Computed values

In experiments on unstrained SiO2 (P42/mnm), the highest zone-centre phonon is 966.2 cm⁻¹ (Raman). At the DFT-PBEsol level, SiO2 in Ibam (-2.4% uniaxial strain along [100]) (remark: without LO-TO splitting) shows a highest phonon wavenumber at q = 0 (without LO–TO splitting) of 1201 cm^-1.